Simulation summary

[r2SCAN+rVV10] Cd2Pb2As3N in C2: mass per unit volume = 7.11 g cm⁻³, ΔE vs. competing phases = 291 meV atom⁻¹, cohesive energy (E_coh) = 2.70 eV/atom, electronic density of states at the Fermi level N(EF) = 0.03 per eV per atom
[r2SCAN] Sr₆CaZr(BO₃)₆ in R3̄: EST (hole) = 1.058 eV, self-trapped hole level depth = 2.52 eV
[the study of a defect in DD-RSH-CAM (with r2SCAN+rVV10's lattice and size correction)] GeAsSe in Pnna, interstitial Fe: donor ionisation energy EC − ED calculated with DD-RSH-CAM = 0.11 eV, min(ET − EV, EC − ET) for the deepest defect level in DD-RSH-CAM = 0.73 eV
[r2SCAN] Zr₃Mn₂Ni₄ in P1̄: mass per unit volume = 7.78 g cm⁻³, ΔE vs. competing phases = 33 meV atom⁻¹, cohesive energy (E_coh) = 5.02 eV/atom, electronic density of states at the Fermi level N(EF) = 0.82 per eV per atom
[r2SCAN] Ti5Si4 in Pnma, dilute Ni solute: enthalpy of dissolution per Ni atom = -0.01 eV, solution enthalpy ΔH_sol of Ni at the solid solubility limit = 1.00 eV, change in crystal volume on incorporating a single nickel impurity = -7.8 Å^3
[r2SCAN] Nb₃Ge₂ in P4/mbm, neutral V_Nb: vacancy-induced change in total magnetic moment = 0.00 Bohr magnetons
[r2SCAN] Zr5N2 in C2/c: elongation of the Wulff shape = 1.11, flatness of the equilibrium crystal habit = 1.02, largest {hkl} Wulff area fraction = 25 %, weighted surface energy γ̄ (Wulff shape) = 1.94 J m-2, E_form (5 nm NP) = -0.900 eV/atom, sphericity of the equilibrium crystal shape = 0.95
[r2SCAN] Zr5Sb4 in I4/m: magnetic moment = 0.00 Bohr magnetons per atom
[r2SCAN] (001)-oriented RaNi₂Zn surface in Pmma, no spin: workfunction = 2.03 eV
[RPBE] (110)-oriented K₂PdAs₂ surface in Cmcm (remark: on (110), C nearest to K, O to As and K): RPBE energy of CO₂ fragments coadsorbed on neighboring sites = 1.37 eV
[r2SCAN] (011̄2)-oriented Sc₈MgTi₉B₃₆ surface in R3̄m: workfunction = 3.97 eV
[HSE06] La₈Sc₇IrO₂₄ in P1̄: magnetic moment = 0.00 Bohr magnetons per atom
[HSE06] defect chalcopyrite zinc aluminum selenide: computed electronic band gap = 3.36 eV; vs measured: band gap 3.52 eV (13 K, optical energy gap)
[r2SCAN] Ba₅Sb₂O₂ in C2/m: mass per unit volume = 5.18 g cm⁻³, ΔE vs. competing phases = 89 meV atom⁻¹, cohesive energy (E_coh) = 4.25 eV/atom
[r2SCAN] Mn₅Co₆Ge in Immm: magnetic moment = 1.75 Bohr magnetons per atom
[r2SCAN+rVV10] AgCd₂AlS₄ in I4̄2m: E_form of the lowest-energy stoichiometric antisite pair = 0.38 eV